formula	space group	case	measured	method	remark	calculated bandgap energy [eV]
orthorhombic palladium tetrafluoride (PdF4)	Fdd2, no. 43	(100)-oriented surface, 13.8 Å thin film	-	LDA	-	0.00
monoclinic PtSSe	Cm, no. 8	two-dimensional crystal, 2-layer stack	-	SCAN+rVV10	-	0.90
La4HfAs5	I4	(100) surface, 18.8 Å film	-	HISS	-	0.00
orthorhombic Ba3LaO4	Pmn2_1, no. 31	(110)-oriented surface, 11.5 Å thin film	-	PBEsol	-	0.00
monoclinic ordered MoSe1.5Te0.5	C2/m, no. 12	-	MoSe1.5Te0.5 (alloy, P63/mmc): optical gap 1.42 eV (1 layer, photoluminescence peak)	HSE06+D3	-	1.24
monoclinic NaRuBi2O6	P2_1/c, no. 14	-	-	HSE06	not the ground state	1.34
orthorhombic SrPb2F6	Immm, no. 71	(110)-oriented surface, 10.1 Å thin film	-	r2SCAN+rVV10	-	4.77
AuCu2NiSn2	C2/m	(100) surface, 13.0 Å film	-	HSE03	-	0.00
tetragonal ordered AgTa0.5Nb0.5O3	P4/mmm, no. 123	-	-	GW (G0W0@r2SCAN)	-	2.76
Rb2MgHF3	-	film with its surfaces parallel to the (100) planes, ~10 Å thick ({100} of the parent tetragonal lattice), outermost Rb replaced by K	-	HSE06	-	4.93
monoclinic CaBiS2Br	C2/m, no. 12	(010)-oriented surface, 8.0 Å thin film	-	HSE06	-	3.05
orthorhombic Ru3GaAl2	Cmmm, no. 65	(010)-oriented surface, 19.0 Å thin film	-	HSE03	-	0.00